Calculated properties

When α-zinc pyrovanadate (under uniaxial strain of -1.5% in the [001] direction) is calculated with r²SCAN0, the cell volume per atom is 13 A^3/atom. Experimentally, unstrained Zn2V2O7 (C2/m) has a volume of 12.71 Å³/atom (diffraction).
We ran PET-OMAD-S (machine-learned potential) on the magnesium zinc oxide Mg3ZnO4 (Pmmm, orthorhombic) (-2.4% (001) biaxial strain) and found that its cell volume per atom is 9 A^3/atom.